{"compound": "CdSc2O4", "space_group": "I-4", "system": "at 4 GPa", "method": "PET-OMat-S+D3(BJ) (machine-learned potential)", "cell volume per atom [Å³/atom]": 16.1}
{"compound": "galena (PbS)", "space_group": "Fm-3m", "method": "r2SCAN meta-GGA", "a-axis length [Å]": 5.974, "density [g/cm^3]": 7.455, "average nearest-neighbor distance [Å]": 2.987, "experiment": "a = 5.936 Å (cubic, 299 K), density = 7.5 g/cm³ (cubic, 299 K)"}
{"compound": "S2SeTeV2", "space_group": "P3m1", "method": "HSE06 hybrid DFT", "largest on-site spin moment [μB]": 1.232}
{"compound": "CaF2", "space_group": "P42/mnm", "method": "PW91", "ΔE (vs. Pnma phase) [meV per atom]": -14.32}
{"compound": "Al2Ru", "space_group": "I4/mmm", "method": "GGA-PBE", "cell volume per atom [Å³/atom]": 14.0}
{"compound": "Er3FeGe3", "space_group": "Cmcm", "method": "GGA-PBE", "cell volume per atom [Å³/atom]": 20.4}
{"compound": "antifluorite Mg2Pb", "system": "at 8 GPa", "method": "r2SCAN meta-GGA", "a-axis length [Å]": 6.512, "density [g/cm^3]": 6.153, "average nearest-neighbor distance [Å]": 2.820, "minimum first-shell distance around Mg [Å]": 2.820, "maximum first-shell bond length around magnesium [Å]": 2.820, "volume change [%]": -13.06, "experiment": "Mg2Pb (antifluorite, Fm-3m) at ambient pressure: density = 5.1 g/cm³; Mg2Pb (CaF2 type, Fm-3m) at ambient pressure: a = 6.8 Å"}
{"compound": "C2HfSi", "space_group": "P3m1", "method": "WC", "direction-averaged hole mass mh (harmonic mean) [mₑ]": 0.732}
{"compound": "Ga2In3P5", "space_group": "R3m", "method": "GGA-PBEsol", "theoretical direct band gap [eV]": 0.656}
{"compound": "NbO4Ti", "space_group": "I-4m2", "method": "r2SCAN meta-GGA", "remark": "doubtful: it includes the strain energy of another functional's geometry", "enthalpy of formation [eV per atom]": -2.95}
{"compound": "AlO3Y", "space_group": "R-3c", "method": "PET-MAD-S 1.6 (machine-learned potential)", "cell volume per atom [Å³/atom]": 10.1, "experiment": "AlO3Y (P63/mmc): volume = 12.34 Å³/atom (diffraction)"}
{"compound": "FeO4YZn", "space_group": "R3m", "method": "r2SCAN meta-GGA", "theoretical bandgap [eV]": 0.00}
{"compound": "C", "space_group": "Fd-3m", "system": "+1% biaxial strain in the (001) plane", "method": "GW (G0W0@PBE)", "theoretical bandgap [eV]": 5.18, "experiment": "unstrained C (diamond II, Fd-3m): band gap = 5.47 eV"}
{"compound": "AgNS3", "space_group": "R3c", "method": "GGA-PBE", "remark": "without LO-TO splitting", "highest-frequency Γ mode without LO–TO splitting [1/cm]": 768}
{"compound": "V2TaNbO8", "space_group": "Imm2", "method": "GGA-PBE", "cell volume per atom [Å³/atom]": 11.2}
{"compound": "Ni6GeSi", "space_group": "P4/mmm", "system": "+1% biaxial strain in the (001) plane", "method": "PET-OMAD-S (machine-learned potential)", "energy relative to the unstrained structure [meV per atom]": 1.962, "mean in-plane stress σ∥ (positive = tensile) [GPa]": 2.869}